DFT results

## 6H hexagonal perovskite Ba3SrTa2O9, (0001)-plane biaxial strain: +0.8%
HSE06 results
volume: 16.7 A^3/atom
observed: unstrained Ba3SrTa2O9 (P63/m): volume 16.35 Å³/atom (diffraction)

## HfZr3Co4Fe4In4 (P-43m)
LDA results
theoretical E_gap: 0.00 eV

## Be6CdHgSe8 (F-43m), at the lattice parameters of Be6CdHgS8
PBEsol results
theoretical E_gap: 2.00 eV

## MnPd5P (P4/mmm)
r²SCAN results
remark: doubtful: it includes the strain energy of another functional's geometry
E_form: -0.53 eV atom⁻¹

## TiRhP (Pnma)
r²SCAN results
mass per unit volume: 7.359 g cm⁻³
average nearest-neighbor distance ⟨dNN⟩: 2.412 Å
cell parameter a: 6.233 Å
cell parameter along the b axis: 3.675 Å
unit-cell parameter c: 7.162 Å
mean distance between the titanium site and the 15 closest atoms: 2.877 Å

## LaNi7O12 (Im-3), under 9 GPa
HSE06 results
magnetic moment per atom: 0.35 μ_B/atom

## In4GaAs5 (I-4)
MGGAC results
directional harmonic mean hole mass ⟨1/mh*⟩⁻¹: 0.161 m₀

## La3In3Se2S4 (P1)
SOGGA results
electron band mass: 0.78 m₀

## HfSn3S7Se (R3m), (0001)-plane biaxial strain: -0.8%
r²SCAN results
electron band mass: 0.41 m₀

## MnCo2 (Fd-3m), on the lattice of TiCo2
TM results
theoretical E_gap: 0.00 eV

## AuBSe2 (I-42d)
PBEsol results
electron band mass: 0.08 m₀

## Ti6In2O (P-3m1), initial structure: P-3m1
r²SCAN results
E_form: -0.85 eV atom⁻¹

## PdIn (Pm-3m), +3% biaxial strain in the (111) plane
GW (G0W0@PBE) results
average DOS within approximately ±0.2 eV of the Fermi level: 0.381 states/eV per atom

## AuCd4 (I4/m), at the lattice parameters of AuAg4
LDA results
average DOS within approximately ±0.2 eV of the Fermi level: 0.285 states/eV per atom

## Ag15P4S16Cl3 (I-43d)
PET-OMAD-S (machine-learned potential) results
volume: 20.9 A^3/atom
observed: volume 21.49 Å³/atom (diffraction)

## CoNiGe2Si2 (R3m), (0001)-plane biaxial strain: +2%
PBEsol results
volume: 14.1 A^3/atom

## PbFe4As10O22 (P-1), -0.5% biaxial strain in the (001) plane
r2SCAN+rVV10 results
remark: not the ground state; without LO-TO splitting
highest Γ-point phonon frequency: 805 cm^-1

## Ti9O17 (P-1), (010)-plane biaxial strain: -1%
HISS results
average DOS within approximately ±0.4 eV of the Fermi level: 0.277 states/eV per atom

## Fe2Ga2O5 (P-3m1), no spin
HSE06 results
theoretical E_gap: 0.00 eV

## LaFeIrSi2 (C2)
OFR2 results
average DOS within approximately ±0.4 eV of the Fermi level: 0.519 states/eV per atom

## Zr5NbC5 (C2/m), uniaxial [001] strain of -0.75%
PET-OMAD-S (machine-learned potential) results
volume: 13.4 A^3/atom

## Li2ZnBr2I2 (P1)
HSE06 results
volume: 31.9 A^3/atom

## NbWTi4Si2C8 (Pm)
HSE06 results
E_form: -0.07 eV atom⁻¹

## SrAl2TiO6 (R32), at the lattice parameters of SrAl2ZrO6
HSE06 results
theoretical smallest valence-to-conduction band gap at the same k-point: 3.124 eV

## LaAlC (Cmcm)
r2SCAN+SOC results
remark: doubtful: it includes the strain energy of another functional's geometry
E_form: -0.37 eV atom⁻¹

## Co3Ag4Cu5 (P3m1)
EAM (force field) results
bulk modulus: 125 GPa

## GaBNSb (P3m1), at the lattice parameters of AlBNSb
r2SCAN+rVV10 results
average nearest-neighbor distance ⟨dNN⟩: 1.977 Å
average distance from the Ga site to its first coordination shell: 2.737 Å

## Zr3Ru3Si2Ge (P-62c)
PBEsol results
theoretical E_gap: 0.00 eV

## BaSn2O5 (C2/m)
PET-OMat-S (machine-learned potential) results
Voigt–Reuss–Hill shear modulus: 41.80 GPa
aggregate Young's modulus Y (VRH): 107.8 GPa
ν (Hill average): 0.289
polycrystalline longitudinal sound velocity: 4.824 km s⁻¹
transverse sound velocity vt of the polycrystalline aggregate: 2.627 km s⁻¹
ΘD (elastic): 349.3 K

## C18Br6 (Fdd2), at 1.5 GPa
DD-RSH-CAM results
theoretical smallest valence-to-conduction band gap at the same k-point: 2.277 eV

## Ni2MnGa (I4/mmm), under 15 GPa
LDA results
volume: 10.5 A^3/atom

## Hf2Ni2AlAs (I-42d), +2% uniaxial strain along [001]
GW (G0W0@HSE06) results
theoretical smallest valence-to-conduction band gap at the same k-point: 1.126 eV